Experimentally, unstrained Si2N2O (Cmc21) has a volume of 11.82 Å³/atom (diffraction). PET-OMat-S (machine-learned potential) predicts that Si2N2O (space group Cmc21) (-2% uniaxial strain along [100]) has an average volume per atom of 12.0 A^3/atom.
DFT (LDA) gives Cd2PbZnO4 (space group Amm2) (at 6 GPa) an average volume per atom of 12.6 A^3/atom.
DFT (LDA) gives CuAu-ordered GaAlN2 (space group P-4m2) an average volume per atom of 10.7 A^3/atom.
DFT (PBE) predicts that Ge1 Pb1 Si6 (space group P3m1) has an average volume per atom of 22.9 A^3/atom.
Experiment gives CaF2 (Fm-3m) a volume of 13.50 Å³/atom (100 K, diffraction). revPBE gives alpha-calcium fluoride an average volume per atom of 14.5 A^3/atom.
DFT (LDA) gives Cr1 In2 O6 Ti1 (space group P-6m2) an average volume per atom of 11.4 A^3/atom.
DFT (PBEsol) predicts that C5 Ta1 Ti4 (space group R-3m) (uniaxial strain ∥ [0001]: +1.5%) has an average volume per atom of 10.2 A^3/atom.
PET-MAD-S 1.6+D3(BJ) (machine-learned potential) gives Ba2 F3 N3 Zr2 (space group P-4m2) an average volume per atom of 15.7 A^3/atom.
As measured, unstrained Cu2SnS3 (Cc) has a volume of 20.11 Å³/atom (diffraction). PBE+D3 predicts that mohite (dicopper tin trisulfide) (under biaxial strain of -1.6% in the (100) plane) has an average volume per atom of 19.8 A^3/atom.
DFT (PBE) gives titanium orthosilicate (space group F-43m) (under biaxial strain of -1.5% in the (001) plane) an average volume per atom of 20.8 A^3/atom.
DFT (PBE) gives Ga1 Mg6 Sb1 (space group P-6m2) an average volume per atom of 21.8 A^3/atom.
PET-OMat-S (machine-learned potential) gives Hf1 Nb1 O6 Sr2 (space group P4/mmm) an average volume per atom of 14.0 A^3/atom.
MACE-MPA-0 (machine-learned potential) gives Mo1 N2 Zr1 (space group P4/mmm) an average volume per atom of 11.3 A^3/atom.
rVV10 predicts that AlB3N4 (space group Amm2) has an average volume per atom of 10.2 A^3/atom.
DFT (PBEsol) gives Hf4 N7 Ti3 (space group C2/m) (uniaxial strain ∥ [010]: +2%) an average volume per atom of 10.7 A^3/atom.
PET-OMat-S (machine-learned potential) gives C5 N1 Nb8 (space group Cmmm) (under biaxial strain of -1.5% in the (010) plane) an average volume per atom of 12.4 A^3/atom.
PBE+D3(BJ) predicts that ordered WS1.25Se0.75 (space group Pm) (Pm atomic arrangement with 25% mixed pairs) has an average volume per atom of 18.3 A^3/atom.
DFT (PBE) predicts that ordered Ta0.75Nb0.25Ge (space group Pmmm) has an average volume per atom of 18.2 A^3/atom.
Experimentally, MgO (Fm-3m) has a volume of 9.31 Å³/atom (296 K, diffraction). DFT (LDA) predicts that B4 magnesium oxide has an average volume per atom of 11.4 A^3/atom.
DFT (PBEsol) predicts that Cs2 I6 Pd1 (space group I4/mmm) (under biaxial strain of -1% in the (001) plane) has an average volume per atom of 38.5 A^3/atom.
In experiments on Ag1 Li2 Sn1 (F-43m), the volume is 17.58 Å³/atom (diffraction). MACE-MPA-0 (machine-learned potential) gives Ag1 Li2 Sn1 (space group F-43m) an average volume per atom of 17.8 A^3/atom.
DFT (PBEsol) gives ordered Sn0.5Ge0.5Te (space group P2/m) (P2/m-type ordering) an average volume per atom of 28.4 A^3/atom.
Experimentally, Ag2O (Pn-3m) has a volume of 17.98 Å³/atom (diffraction). DFT (PBE) gives cubic Ag2O (space group Pn-3m) an average volume per atom of 18.5 A^3/atom.
SevenNet-0 (machine-learned potential) gives Ta3VS10 (space group P4mm) (at 4 GPa) an average volume per atom of 30.9 A^3/atom.